| Compound | Space group | System | Theory | Remark | Result | observed |
|---|---|---|---|---|---|---|
| orthorhombic ordered Cd₀.₆Zn₀.₄Se₀.₄Te₀.₆(100) | Imm2 | 8.7 Å slab | PET-OMat-S (machine-learned potential) | - | γ_surf 0.18 J m⁻² | - |
| ScPt2Zn | I4/mmm | neutral Sc-on-Pt antisite, 32-atom cell | DFT (PBEsol) | - | electronic DOS in a window of about ±0.4 eV centered on the Fermi energy 0.369 states/eV per atom | - |
| orthorhombic ordered GaP₀.₅Sb₀.₅ | Pmn2₁ | - | PBEsol+D3(BJ) | - | volume 23.5 Å3/atom | - |
| orthorhombic lanthanum zinc gallium germanide LaZn₂GaGe | Cmme | - | DFT (r2SCAN) | - | electronic DOS in a window of about ±0.4 eV centered on the Fermi energy 0.206 states/eV per atom | - |
| trigonal barium zirconium titanium oxide Ba₃ZrTi₂O₉ | P3̄m1 | neutral vacancy on the titanium sublattice (VTi), calculated in a cell of 30 atoms | DFT (r2SCAN) | - | average outward displacement of the defect's nearest neighbors 0.210 Å; largest displacement magnitude among host-lattice atoms 0.285 Å | - |
| WRh6Sn | P4/mmm | Ti substituting for W, 1 in 4 | DFT (r2SCAN) | - | lattice constant a 3.873 Å; unit-cell edge length c 7.766 Å; ⟨d⟩ from the doped site to its 12 NNs 2.709 Å; change in cell volume per atom -0.142 % | - |
| Cd2Hg2SSe3 | Amm2 | - | SCAN+rVV10 | - | heat of formation -0.43 eV/atom | - |
| NaAu3TiTe4 | P-43m | Se substituting for Te, 25% Se | hybrid DFT (HSE06) | - | lattice constant a 6.396 Å; ⟨d⟩ from the doped site to its 5 NNs 2.630 Å; change in cell volume per atom -4.936 % | - |
| hexagonal TaWCN | P6̄m2 | - | HISS | - | electronic DOS in a window of about ±0.2 eV centered on the Fermi energy 0.078 states/eV per atom | - |
| cubic intermetallic MnPd₇ | Fm3̄m | neutral vacancy on the manganese sublattice (VMn), calculated in a cell of 32 atoms | PBEsol+DMFT | not the ground state | max. long-lived d moment (PM state) 4.196 Bohr magnetons; max. d-shell μ_inst 4.263 Bohr magnetons | - |
| sillimanite (Al2SiO5) | Pnma | Sb substituting for Al (4-fold site), 1 in 8 | hybrid DFT (HSE06) | - | calculated largest gap near EF 4.044 eV; calculated energy separation between the highest filled and lowest empty states 4.044 eV | undoped Al2SiO5 (Pnma): band gap 9.1 eV (single crystal, XPS valence edge plus core-level electron energy loss onset) |
| tetragonal strontium magnesium rhodium germanide SrMgRh₂Ge₂ | P4mm | arsenic incorporated on the germanium sublattice (AsGe) (site 1 of 2), substituted fraction x = 1/8 | DFT (r2SCAN) | - | electronic DOS in a window of about ±0.4 eV centered on the Fermi energy 0.384 states/eV per atom | - |
| cubic gold chromium gallium sulfide AuCr₄GaS₈ | F4̄3m | zinc incorporated on the gold sublattice (ZnAu), substituted fraction x = 1/4 | SevenNet-0 (machine-learned potential) | not the ground state | ΔE_sub -1.21 eV | - |
| monoclinic intermetallic SrCa₂Cu₉(100) | C2/m | 4.2 Å slab | hybrid DFT (HSE06) | doubtful: the k-mesh, or the interpolation on it, may be too coarse | electronic DOS in a window of about ±0.2 eV centered on the Fermi energy 0.248 states/eV per atom | - |
| trigonal scandium nickel gallium silicide Sc₃NiGa₃Si₂ | P31m | neutral vacancy on the scandium sublattice (VSc), 27-atom supercell, referenced to the pure elements | DFT (r2SCAN) | - | E_f 2.65 eV | - |
| B2 NiAl | Pm-3m | Mo substituting for Ni, 1 in 16 | GAM | - | electronic DOS in a window of about ±0.4 eV centered on the Fermi energy 0.508 states/eV per atom | - |
| pyrite-type GeN2 | Pa-3 | Cl substituting for Ge, 1 in 8 | TASK | - | net magnetic moment of the simulation cell (spin only) 1 Bohr magnetons; maximum local spin moment 0.244 Bohr magnetons | - |
| stillwellite-type BaBAsO₅ | - | neutral boron interstitial (Bᵢ), calculated in a cell of 24 atoms | revTPSS | - | net magnetic moment of the simulation cell (spin only) 1 Bohr magnetons; maximum local spin moment 0.276 Bohr magnetons | - |
| orthorhombic intermetallic RhPtPd₂Ga₂(110) | Pmc2₁ | 10.8 Å slab | SG4 | doubtful: it includes the strain energy of another functional's geometry | γ_surf 2.05 J m⁻² | - |
| tetragonal intermetallic TiCuAl₄ | I4/mmm | zirconium incorporated on the titanium sublattice (ZrTi), substituted fraction x = 1/4 | PBEsol+DMFT | - | max. long-lived d moment (PM state) 0.416 Bohr magnetons; max. d-shell μ_inst 1.707 Bohr magnetons | - |
| orthorhombic manganese iron cobalt germanide Mn₂Fe₃Co₆Ge | Immm | - | DFT (PBEsol) | - | electronic DOS in a window of about ±0.4 eV centered on the Fermi energy 0.634 states/eV per atom; spin polarization around the Fermi energy -2.12 %; maximum local spin moment 3.056 Bohr magnetons; mixing energy relative to Mn₅Co₆Ge and Fe₅Co₆Ge in the Immm structure 3.415 meV per atom | - |
| tetragonal beryllium zinc selenide BeZnSe₂ | P4̄m2 | neutral vacancy on the zinc sublattice (VZn), 32-atom supercell, referenced to the pure elements | SevenNet-l3i5 (machine-learned potential) | - | E_f 2.90 eV | - |
| cubic intermetallic TiNb₂Sn | F4̄3m | - | MACE-MPA-0 (machine-learned potential) | - | B0 161 GPa | - |
| Al3As2Sb | P63mc | (10-10) surface, 10.7 Å film | WC | - | ionization potential (IP) 4.79 eV | - |